Simulation summary

Fe4AlGaB4 in C2/m, monoclinic was studied in DFT (PBEsol) (remark: doubtful: it relaxed to a cell whose proportions differ from the given one's by over 8%), where its cell volume per atom equals 8.9 Å3/atom. Within PET-OMAD-S (machine-learned potential), beta-mercury sulfide in F-43m, cubic is found to have a cell volume per atom of 25.3 Å3/atom. In the lab, it shows a volume of 25.05 Å³/atom (diffraction). Within hybrid DFT (HSE06), Ba3Ca3Bi2SbH3 in R32, rhombohedral (at 2 GPa) is found to have a cell volume per atom of 27.6 Å3/atom. MgS in Pmmn was studied in DFT (r2SCAN), where its cell volume per atom equals 24.4 Å3/atom. Measurements on MgS (Fm-3m) find a volume of 17.61 Å³/atom (diffraction). Within DFT (PBEsol), La3Ni2Au in P4/mmm is found to have a cell volume per atom of 22.6 Å3/atom. InAl4P3As2 in Imm2, orthorhombic was studied in SevenNet-l3i5 (machine-learned potential), where its cell volume per atom equals 23.0 Å3/atom. Within PET-OMAD-S (machine-learned potential), 15R-ZnS in R3m (+1.6% biaxial strain in the (0001) plane) is found to have a cell volume per atom of 19.7 Å3/atom. Experiment gives unstrained ZnS (15-layer polytype, R3m) a volume of 19.85 Å³/atom (diffraction). Within PET-OMAD-S+D3(BJ) (machine-learned potential), Bi2S2Te in C2/m, monoclinic is found to have a cell volume per atom of 26.5 Å3/atom.